According to our DFT code (PBEsol), InAs: the InAs(110) surface with 1 O and 1 Si added, structure 98fe42 has a relative energy (starting structure = 0) of -0.03 eV.
At the DFT-r2SCAN level, UVO$_5$F (space group #12) shows a density of 5.27 g/cm3, an E$_{hull}$ (compound itself excluded from the hull) of 125 meV/atom and an E$_{coh}$ per atom of 6.03 eV/atom.
According to DFT-r2SCAN, CaAuPb (space group #216) has a net spin moment of 0.00 Bohr magnetons per atom.
According to r2SCAN+rVV10, Y$_2$CAt$_2$ (space group #166) has a net spin moment of 0.00 Bohr magnetons per atom.
According to r2SCAN+rVV10, Rb$_2$Ti$_2$As$_2$H (space group #139) has a net spin moment of 0.00 Bohr magnetons per atom.
At the DFT-r2SCAN level, Zr$_2$ON$_2$ (space group #73) shows an E$_{form}$ of -2.39 eV/atom.
According to r2SCAN+rVV10, the (0001) surface of CdI (space group P-3m1) has an ionisation energy of 5.98 eV.
According to DFT-r2SCAN, SrPdH(010) surface (space group #63) has a workfunction of 2.16 eV.
At the DFT-r2SCAN level, BN: monolayer hexagonal BN with 1 C, 1 N and 1 H added, structure 2cfa7b shows a relative energy (starting structure = 0) of -0.63 eV.
At the DFT-HSE06 level, K3La2InO6 (space group C2/m) shows a calculated minimum direct band gap of 4.41 eV.
According to DFT-r2SCAN, UAu$_2$Pb (space group #123) has a net spin moment of 0.00 Bohr magnetons per atom.
According to DFT-r2SCAN, RbGaH$_2$ (space group #62) has a net spin moment of 0.00 Bohr magnetons per atom.
At the DFT-r2SCAN level, TaSiAs (space group #129) shows a density of 9.77 g/cm3, an E$_{hull}$ (compound itself excluded from the hull) of -48 meV/atom, an E$_{coh}$ per atom of 5.71 eV/atom and a density of states at the Fermi level of 0.24 per eV per atom.
At the DFT-r2SCAN level, BaSr$_4$O$_5$ (space group #87) shows an ε$_{elec}$ from r2SCAN of 3.61.
At the DFT-PBE level, PaB$_2$(20$\bar{2}$1) surface (space group #191) shows a surface energy σ of 2.61 J m⁻².
According to VASP (PBEsol), beryllium-doped GaAs with a dopant concentration of 10^20.7 cm⁻³, annealed at 550 °C after growth at 720 °C, an anion share of 0.53 and a hydrogen partial pressure of 10^−1 bar has a log₁₀(p/cm⁻³) of 20.70 and an acceptor energy level of 0.0202 eV.
At the r2SCAN+D4 level, AuOF (space group #19) shows a net spin moment of 0.00 Bohr magnetons per atom.
According to VASP (PBEsol, Makov-Payne), a 4-fold vacancy next to two Y atoms in HfO$_2$ (Δμ(O) = −4.15 eV) has a first-electron trap depth of 1.40 eV and a relaxation energy for the first trapped electron of 0.972 eV.
At the r2SCAN+rVV10 level, Cu$_3$I$_2$Cl(001) surface (space group #62) shows a CO adsorption energy E$_{ads}$ from the exchange-correlation functional used in this trial of -0.75 eV.
At the DFT-r2SCAN level, CaSc$_2$O$_4$ (space group #62) shows an average volume per atom of 11.7 Å^3/atom. Measurements on it find a volume of 12.20 Å³/atom (diffraction).
At the DFT-HSE06 level, AgZn$_2$GaS$_4$ (space group #82) shows a calculated E$_g$ of 2.49 eV.
According to r2SCAN+rVV10, Na$_3$ErCl$_6$ (space group #29) (remark: 4f moments left out) has a net spin moment of 0.00 Bohr magnetons per atom.
According to our DFT code (PBEsol), SiO2: α-quartz with 2 N, 1 P and 1 H added, and 1 O and 1 Si removed, in charge state +1, structure fa58e4 has a relative energy (starting structure = 0) of -1.69 eV.
According to DFT-r2SCAN, Rb$_2$ZrO$_3$ (space group #63) has an average volume per atom of 21.2 Å^3/atom.